{"formula": "AsB₃P₂", "sg": "Cmc2₁", "xc": "DFT-r2SCAN", "E_f [eV atom⁻¹]": -0.34}
{"formula": "K2YPd5As2", "sg": "I4/mmm", "xc": "DFT-r2SCAN", "E_f [eV atom⁻¹]": -0.69}
{"formula": "Er₂Ga₃Pt₉ (1 0 0) surface", "sg": "C2/c", "xc": "DFT-r2SCAN", "workfunction [eV]": 4.72}
{"formula": "rock-salt BaS", "sg": "Fm3̄m", "xc": "DFT-HSE06", "calculated minimum direct band gap [eV]": 3.28, "calculated fundamental gap including spin–orbit effects [eV]": 3.09, "measured": "smallest direct gap 3.94 eV (NaCl type, single crystal, 2 K, direct gap at X point), band gap 3.8 eV (rock salt)"}
{"formula": "CsTa₄Te₆", "sg": "P1̄", "xc": "r2SCAN+rVV10", "net magnetic moment μ [μ_B/atom]": 0.00}
{"formula": "F₁₆HgO₁₆P₈TcTl₆", "sg": "C2/m", "xc": "r2SCAN+rVV10", "ρ [g/cc]": 4.99, "energy above the lowest-energy combination of other phases [meV atom⁻¹]": 105, "cohesion energy [eV atom⁻¹]": 4.49}
{"formula": "OZn", "sg": "R3̄", "xc": "DFT-HSE06", "calculated minimum direct band gap [eV]": 2.58, "ρ [g/cc]": 4.99, "energy above the lowest-energy combination of other phases [meV atom⁻¹]": 97, "measured": "OZn (wurtzite, P63mc): band gap 3.4 eV (300 K); OZn (zincite, P63mc): density 5.68 g/cm³ (from specific gravity)"}
{"formula": "Al₄Ge₃O₂₄Sb₄Si", "sg": "Pmm2", "xc": "G0W0@r2SCAN", "quasi-particle gap from single-shot GW [eV]": 5.02}
{"formula": "ullmannite-type IrSSb", "xc": "r2SCAN+rVV10", "average volume per atom [Å3/atom]": 18.5, "measured": "IrSSb (Pca21): volume 18.23 Å³/atom (diffraction)"}
{"formula": "K3Zn4InF12", "sg": "Im-3m", "xc": "derived from HSE06, and from the study of self-trapping (r2SCAN+rVV10, with the carrier's self-interaction removed), with any spin-orbit correction", "calculated energy gap, corrected for any spin-orbit coupling, minus the depth of the self-trapped hole (STH) state measured from the VBM [eV]": 1.75}
{"formula": "O₃₂PdSn₈Sr₁₅", "sg": "Pm", "xc": "DFT-r2SCAN", "ρ [g/cc]": 5.74, "energy above the lowest-energy combination of other phases [meV atom⁻¹]": 38, "cohesion energy [eV atom⁻¹]": 5.17}
{"formula": "As₆Se₁₇Ta₄₉", "sg": "Pmm2", "xc": "r2SCAN+rVV10, for its lowest face", "specific surface energy [J/m^2]": 0.36, "work function [eV]": 3.88}
{"formula": "La₂O₇Si₂ (0 1 1) surface", "sg": "P2₁/m", "xc": "DFT-r2SCAN", "surface energy σ [J/m^2]": 0.96}
{"formula": "NiPr₂Sn₆", "sg": "Cmmm", "case": "elements: metals", "xc": "DFT-r2SCAN", "lowest energy change on exchanging the positions of two dissimilar atoms [eV]": 2.19}
{"formula": "Ag₂Er₅Os₃", "sg": "P4/mmm", "xc": "DFT-r2SCAN", "ρ [g/cc]": 13.13, "D(E_F) [per eV per atom]": 0.391}
{"formula": "S₃TeZn₄", "sg": "R3m", "xc": "DFT-HSE06", "calculated energy band gap [eV]": 1.20}